Q: What does r²SCAN+U+rVV10 give for CaNi7O14 in P-3?
A: The largest atomic moment is 1.59 μB, the magnetisation is 0.00 T and the lead of parallel spins over the best other order is -2 meV per magnetic atom.

Q: What does r²SCAN+rVV10 give for KSr4GaAs2Te3(130) surface in P42/m?
A: The surface energy is 0.49 J/m2.

Q: What does r2SCAN give for Ba2TiO4 in I4/mmm?
A: The bulk modulus is 114 GPa.

Task: estimate the r²SCAN+rVV10 result for CuMg4O5 in I4/m (face: (0 0 1)).
Answer: share of the equilibrium shape on {001} 30 %

Q: What does r2SCAN give for Co3PtC in Pm-3m?
A: The formation energy is 0.14 eV/atom.

Task: estimate the derived from HSE06, and from the study of self-trapping (r²SCAN, with the carrier's self-interaction removed), with any spin-orbit correction result for Ca15LaHf15AsO48 in P1.
Answer: calculated band gap, with any spin-orbit shift, less the depth of the self-trapped hole's level 1.92 eV

Task: estimate the r2SCAN result for Co3NiIr4As24 in R-3.
Answer: volume 18.5 Å³/atom

Q: What does r2SCAN give for AlB2(0001) surface in P6/mmm?
A: The work function is 4.85 eV.

Task: estimate the r²SCAN+U result for Ca2MgCrO6 in P21/c.
Answer: magnetic moment 0.00 μB/atom

Task: estimate the r2SCAN result for gamma′-V2O5 in Pnma.
Answer: volume 13.8 Å³/atom
In the lab, V2O5 (Pmmn) shows a volume of 12.80 Å³/atom (292 K, diffraction).

Q: What does HSE06 give for ScAsO4 in P21/c?
A: The calculated band gap is 3.92 eV.

Q: What does r²SCAN+rVV10 give for BeGa2Te4 in I-4?
A: The volume is 28.3 Å³/atom.

Q: What does r2SCAN give for Pb2Hf4O11 in P-1?
A: The shear modulus is 49 GPa and the Young's modulus is 128 GPa.

Task: estimate the r2SCAN result for Mg3Zn7F20 in P2/m.
Answer: magnetic moment 0.00 μB/atom

Task: estimate the r²SCAN+rVV10 result for MgInAlS4 in Pnma.
Answer: volume 20.9 Å³/atom

Q: What does r²SCAN+rVV10 give for Tl2HfO3(101) surface in Pnma?
A: The surface energy is 0.33 J/m2.

Q: What does derived from HSE06, and from the study of self-trapping (r²SCAN, with the carrier's self-interaction removed), with any spin-orbit correction give for Na23AuSi12O36 in P1?
A: The calculated band gap, with any spin-orbit shift, less the depth of the self-trapped hole's level is 2.86 eV.

Task: estimate the HSE06 result for Li2Mg3Ge2Se8 in Pc.
Answer: calculated least direct gap 2.75 eV and calculated band gap with spin-orbit coupling 2.66 eV

Task: estimate the r²SCAN, with faces that a learned potential relaxed and DFT didn't result for Si3N4 in C2/m.
Answer: formation energy of a 5 nm particle, from slabs that a learned potential relaxed and DFT didn't -0.992 eV per atom

Task: estimate the r2SCAN result for Ba2Au7Pb12 in P-3.
Answer: density 11.67 g/cm³, energy above competing phases 5 meV/atom, cohesive energy 3.23 eV/atom and states at Fermi level 0.38 per eV per atom

Q: What does r2SCAN give for Sr2P7Br in P213?
A: The density is 3.24 g/cm³, the energy above competing phases is -15 meV/atom and the cohesive energy is 3.73 eV/atom.

Task: estimate the r2SCAN result for MnAs in Fm-3m.
Answer: largest atomic moment 3.99 μB, magnetisation 1.30 T, size of the spin polarisation at Fermi level 64 % and lead of parallel spins over the best other order 41.8 meV per magnetic atom
Experimentally, MnAs (P63/mmc) has an ordered moment of 3.3 μB (for Mn, 4 K, neutron diffraction) and a saturation magnetisation of 1.09 T (low temperature, T to 0 K).

Q: What does r²SCANh give for TlAgZn7Be7S16 in Cm?
A: The calculated band gap is 1.55 eV.

Q: What does r2SCAN give for the (100) surface of BaTi3O7 in P21/m?
A: The surface energy is 0.82 J/m2.

Q: What does r2SCAN give for Sc3GaAs4 in P-43m?
A: The magnetic moment is 0.00 μB/atom.

Task: estimate the HSE06 result for Be4HfN4 in P2/c.
Answer: calculated least direct gap 3.69 eV and calculated band gap with spin-orbit coupling 3.34 eV

Task: estimate the r2SCAN result for a neutral vacant N site in LuHgHf2N2 in P63/mmc (under nitrogen-rich conditions).
Answer: formation energy 4.63 eV

Q: What does r2SCAN give for Mg6HfO8 in Fm-3m?
A: The bulk modulus is 138 GPa.

Q: What does r2SCAN give for BeZnP4 in P41?
A: The formation energy is -0.34 eV/atom.

Task: estimate the r²SCAN+rVV10 result for GeSiS3 in Pc.
Answer: magnetic moment 0.00 μB/atom

Q: What does r2SCAN give for Lu17HfZr7Al15C32 in Cm?
A: The bulk modulus is 162 GPa.

Task: estimate the PBEsol result for half-Heusler TiCoSb in F-43m.
Answer: calculated least direct gap 1.81 eV